We ran PET-MAD-S 1.6 (machine-learned potential) on Ti4TaW3C4 (Cm) and found that its ΔHf is -0.57 eV/atom.
We ran PW91 on CaSrF4 (R-3m) and found that its calculated energy gap is 6.86 eV.
When LuAl3O6 (R3) is calculated with PBEsol+D3(BJ), the cell volume per atom is 9.4 Å^3/atom.
When CrZr2N3 (I4/mmm) is calculated with DFT-PBE, the density of states within about 0.2 eV of the Fermi energy is 0.330 states/eV per atom, the degree of spin polarisation around EF is 2.90 %, the max. atomic spin moment ms is 2.726 μB, the ħω_p (directional average) is 5.978 eV, the in-plane Drude plasma frequency is 6.825 eV and the ħω_p,c is 3.749 eV.
When HfZrCl8 (P2) (ε_biax = +3% in the (001) plane) is calculated with PBE+D3(BJ) (remark: doubtful), the hole effective mass mh* harmonically averaged over directions is 2.268 m0.
When TiTa2Co9 (P4/mmm) (at 10 GPa) is calculated with PET-OMat-S (machine-learned potential), the cell volume per atom is 11.3 Å^3/atom.
When Pb3Sn2Se2Te3 (I4mm) is calculated with DFT-r2SCAN (remark: doubtful: it includes the strain energy of another functional's geometry), the ΔHf is -0.45 eV/atom.
When CoAgCu2 (C2/m) is calculated with DFT-PBE, the cell volume per atom is 13.3 Å^3/atom.
We ran DFT (LDA) on a sheet of WMoO4 and found that its E_vac − E_VBM is 7.03 eV.
We ran DFT-PBE on full-Heusler TiCo2Sn and found that its ΔHf is -0.37 eV/atom. In the lab, it shows a formation enthalpy of -154 kJ/mol (powder, 298 K, high-temperature direct synthesis calorimetry).
We ran DFT-PBE on Al2TaNbO8 (Cm) (ε_biax = +1.2% in the (010) plane) and found that its cell length a is 12.41 angstrom, its unit-cell parameter b is 3.775 angstrom, its unit cell dimension c is 6.604 angstrom, its theoretical density is 5.136 g cm⁻³, its average nearest-neighbour interatomic distance is 1.881 angstrom and its minimum distance from O to its nearest neighbors is 1.792 angstrom.
We ran revTPSS on Nb4VN5 (P-6m2) (+2% biaxial strain in the (0001) plane) and found that its density of states within about 0.2 eV of the Fermi energy is 0.143 states/eV per atom.